Calculated properties

- KFe2As2 in I4/mmm: GGA-PBE (remark: doubtful: it includes the strain energy of another functional's geometry) energy of formation -0.20 eV per atom
- PdPt3Si4 in Pm, #6: MACE-MPA-0 (machine-learned potential) lowest optical phonon at the zone centre (negative if imaginary) 33.96 cm⁻¹
- CdCoO2 in P-4m2: GGA-PBE (remark: not the ground state) density of states within about 0.2 eV of the Fermi level 0.496 states/eV per atom, mean Fermi velocity 1.679 10⁵ m/s, spin polarisation near the Fermi level -90.23 %, largest spin moment on one atom 2.407 μB
- tetragonal GeO2, -2% uniaxial strain along [100]: LDA volume 9.0 Å³ per atom [measured: unstrained GeO2 (P42/mnm): volume = 9.20 Å³/atom (diffraction)]
- CdZn3SSe3 in R3m: LDA volume 22.2 Å³ per atom
- ScHgF4 in R-3m, #166: r²SCAN density 6.295 g/cm³, mean distance to the nearest neighbour 2.184 Å, lattice constant a 3.693 Å, lattice constant c 21.54 Å, mean distance from the Hg site to its 8 nearest neighbours 2.762 Å
- GeSi5 in P2/m, #10, at 3 GPa: GGA-PBEsol lowest optical phonon at the zone centre (negative if imaginary) 73.75 cm⁻¹
- ordered Zr0.25Ti0.75O2 in Cm, #8, at 10 GPa: GFN1-xTB (tight binding) volume 10.6 Å³ per atom
- ZnMgNF in P-6m2, #187, -3% biaxial strain in the (0001) plane: HSE calculated smallest direct gap 0.891 eV
- SnInCo3S2 in R-3m, #166, +2.25% shear strain between [11-20] and [0001]: GW (G0W0 from PBE) (remark: doubtful: the step to a band edge, which was taken from another method's bands, may not hold here) calculated smallest direct gap 0.642 eV
- Ti5C2N3 in I4/mmm, #139, -0.5% biaxial strain in the (110) plane: GGA-PBE density of states within about 0.2 eV of the Fermi level 0.332 states/eV per atom, energy relative to the unstrained cell 0.917 meV/atom, mean in-plane stress, positive in tension -3.204 GPa
- TlO4F in F-43m, #216: GGA-PBE density 4.726 g/cm³, mean distance to the nearest neighbour 2.125 Å, lattice constant a 7.392 Å, mean distance from the F site to its 4 nearest neighbours 2.020 Å